First-principles data

| Crystal | Space group | System | Theory | Remark | Result | expt. |
|---|---|---|---|---|---|---|
| Co2 Mn2 N1 | P4/mmm | (110)-plane biaxial strain: +2% | PET-OMat-S (machine-learned potential) | - | mean atomic volume 10.9 Å³/atom | - |
| Cd1 Mg1 O3 Zn1 | P3m1 | ε = +4.5% along [0001], all other strain components zero | PBE+D3 | - | softest optical mode frequency at q = 0 (negative if unstable) 60.59 1/cm | - |
| buetschliite (K2CaC2O6) | - | (10-10)-plane biaxial strain: -1% | MACE-MPA-0 (machine-learned potential) | - | elastic strain energy 0.772 meV/atom; mean in-plane stress σ_∥ (positive = tensile) -0.855 GPa | - |
| Au1 Pd5 Sn2 | Amm2 | at p = 12 GPa | DFT (PBEsol) | - | electronic density of states near the Fermi level (within about 0.2 eV) 0.341 states/eV per atom | - |
| Ga1 S2 Sb1 Te1 | Imm2 | - | PET-OMAD-S (machine-learned potential) | - | ΔH_f -0.17 eV atom⁻¹ | - |
| Bi1 F1 Sn1 | P-6m2 | at the lattice parameters of SnSbF | r2SCAN meta-GGA | - | electronic density of states near the Fermi level (within about 0.2 eV) 0.403 states/eV per atom; Fermi velocity averaged over the Fermi surface 8.299 10⁵ m/s | - |
| Al1 Fe1 O6 Ti2 | Pmm2 | - | r2SCAN+rVV10 | - | magnetic moment per atom 0.60 μB per atom | - |
| tungsten | - | - | PET-OMAD-S (machine-learned potential) | - | mean atomic volume 15.7 Å³/atom | volume 15.85 Å³/atom (diffraction) |
| Br2 Cl1 Na1 Sn1 | P4/mmm | - | DFT (PBE) | - | ΔH_f -1.07 eV atom⁻¹ | - |
| TaReS2Te2 | P3m1 | - | MACE-MPA-0 (machine-learned potential) | doubtful: it includes the strain energy of another functional's geometry | ΔH_f -0.33 eV atom⁻¹ | - |
| Bi2 Ge1 Se2 Te2 | Imm2 | - | DFT (PBE) | - | ΔH_f -0.16 eV atom⁻¹ | - |
| CaMn4O8 | R-3m | - | DFT (PBE) | - | electronic density of states near the Fermi level (within about 0.4 eV) 0.359 states/eV per atom; degree of spin polarisation around E_F -98.90 %; largest atomic spin magnetic moment 2.471 μB | - |
| ordered Sn0.5Ge0.5 | P63/mmc | - | vdW-DF-C09 | - | mean atomic volume 24.5 Å³/atom | - |
| ice VIII (water) | I41/amd | (001)-plane biaxial strain: -0.5% | DFT-LDA | - | calculated electronic band gap 5.15 eV | unstrained H2O (ice, P63/mmc): optical gap 7.4 eV (ultraviolet absorption edge) |
| Co8 Mo1 Nb2 Ta1 | R3m | (0001)-plane biaxial strain: +2% | DFT (PBEsol) | - | mean atomic volume 12.4 Å³/atom | - |
| O2 W1 Zr1 | P-6 | - | DFT (PBE) | - | electronic density of states near the Fermi level (within about 0.4 eV) 0.582 states/eV per atom | - |
| Bi1 Co6 In1 N2 | P4/mmm | - | PET-OMat-S (machine-learned potential) | - | softest optical mode frequency at q = 0 (negative if unstable) 63.96 1/cm | - |
| ordered MoSe1.5Te0.5 | P3m1 | - | MACE-MPA-0+D3(BJ) (machine-learned potential) | without LO-TO splitting | top zone-centre optical mode 329 1/cm | - |
| N4 Si2 Zr1 | I-42d | - | DFT (PBE) | - | density ρ 4.498 g/cm3; average nearest-neighbour interatomic distance 1.803 angstrom; a-axis length 7.154 angstrom; cell parameter along the c axis 5.870 angstrom; average Zr-site bond length (4 nearest neighbors) 2.131 angstrom | - |
| WMoN2F2 | P-6m2 | - | PBE+D3(BJ) | - | average nearest-neighbour interatomic distance 2.145 angstrom; a-axis length 2.872 angstrom; average F-site bond length (3 nearest neighbors) 2.266 angstrom | - |
| iron(III) tantalate | P2/c | - | LDA+U | - | magnetic moment per atom 0.83 μB per atom | - |
| Pb1 S1 Se1 Zn1 | P3m1 | uniaxially strained by -1.5% along [1-100] | PBE+D3(BJ) | - | mean atomic volume 25.1 Å³/atom | - |
| zinc metastannate | P2/c | - | rev-vdW-DF2 | doubtful: it includes the strain energy of another functional's geometry | ΔH_f -1.57 eV atom⁻¹ | - |
| In3Ga4AlAs8 | Pm | - | DFT (PBE) | - | ΔH_f -0.31 eV atom⁻¹ | - |
| lanthanum stannate pyrochlore | - | (001) plane strained biaxially by -4.5%, remaining dimensions unchanged | DFT (PBEsol) | - | average nearest-neighbour interatomic distance 2.086 angstrom; min. La–1NN distance 2.248 angstrom; maximum distance from La to its first-shell neighbors 2.536 angstrom | - |
| ordered Ga0.5In0.5Sb | Cm | - | PET-MAD-S 1.6 (machine-learned potential) | - | mean atomic volume 25.7 Å³/atom | - |
| NaCl-type lithium iodide | - | at p = 2 GPa | GW (G0W0@PBE) | - | calculated electronic band gap 6.04 eV | LiI (Fm-3m) at ambient pressure: band gap 5.9 eV |
| C1 Hf1 Mo1 Si1 | R3m | - | DFT-LDA | doubtful: it includes the strain energy of another functional's geometry | ΔH_f -0.45 eV atom⁻¹ | - |
| K1 O6 Sc1 Ti2 | I-42m | - | PBE0 | - | calculated minimum direct band gap 4.253 eV | - |
| ordered ZnS0.5Se0.5 | P-4m2 | uniaxially strained by -1% along [100] | DFT (PBEsol) | - | calculated electronic band gap 1.51 eV | - |
| ordered Mg0.5Zn0.5O | C2/m | at p = 7.5 GPa | DFT (PBEsol) | - | calculated minimum direct band gap 2.562 eV | Mg0.5Zn0.5O (alloy, P63mc): band gap 4.5 eV (film) |
| Al2 I2 P2 Zn1 | P1 | - | rVV10 | doubtful: it includes the strain energy of another functional's geometry | energy relative to the C2 ordering with 50% unlike pairs 9.631 meV/atom | - |